Computed values

Mo3NbAl2N2 (P3m1)
functional: PET-MAD-S 1.6 (machine-learned potential)
bulk modulus: 187 GPa

C6H6S6 (P21/c), at 3 GPa
functional: HSE06+D3
calculated band gap: 3.35 eV

FeIrSi2Y (I-4m2), -1% equibiaxial strain in (001)
functional: r2SCAN+rVV10
density of states within about 0.2 eV of the Fermi level: 0.427 states/eV per atom
energy relative to the unstrained cell: 3.517 meV/atom
mean in-plane stress, positive in tension: -3.556 GPa

B3InN4 (Amm2), +1.5% (010) biaxial strain, out-of-plane dimension fixed
functional: HSE
mean distance to the nearest neighbour: 1.543 Å
shortest distance from N to its first shell of neighbours: 1.340 Å
longest distance from N to its first shell of neighbours: 1.513 Å

F5Na (I41/amd), at 20 GPa
functional: r²SCAN
volume: 9.8 Å³/atom

Cd6FNSi2 (Fm-3m)
functional: GGA-PBEsol
volume: 19.0 Å³/atom

Ti6MnCo (I4/mmm), at 6 GPa
functional: rMS-RPBEl
density of states within about 0.2 eV of the Fermi level: 1.072 states/eV per atom

Mg2O4SnZn (P2/m)
functional: r²SCAN
volume: 11.4 Å³/atom

SSeV3 (Cmcm)
functional: PET-OMAD-S (machine-learned potential)
remark: doubtful: it includes the strain energy of another functional's geometry
energy of formation: -0.73 eV/atom

Ca5Ga2As4 (Cmce)
functional: MS0
density of states within about 0.4 eV of the Fermi level: 0.110 states/eV per atom

Pt4S (P-421c)
functional: MS-PBEl
volume: 14.9 Å³/atom

Be2Te5Zn3 (R3m)
functional: HSE
calculated band gap: 2.69 eV
measured: Be2Te5Zn3 (alloy, F-43m): smallest direct gap 2.97 eV (film, doped, 295 K, optical absorption edge)

AuPd12Sn3 (P4/mmm), uniaxial [001] strain of -1%
functional: SOGGA
volume: 15.3 Å³/atom

LiHfIrGe (F-43m)
functional: LDA
shear modulus (Hill average): 79.66 GPa
Young's modulus (Hill average): 208.0 GPa
elastic constant C11: 237.1 GPa
elastic constant C12: 148.7 GPa
elastic constant C44: 118.1 GPa

FrCsMnF5 (Pmmm)
functional: r²SCAN
transverse speed of sound in a polycrystal: 1.659 km/s
elastic Debye temperature: 195.3 K

C2SiTi3 (P63/mmc)
functional: HSE
volume: 11.8 Å³/atom
measured: volume 11.96 Å³/atom (diffraction)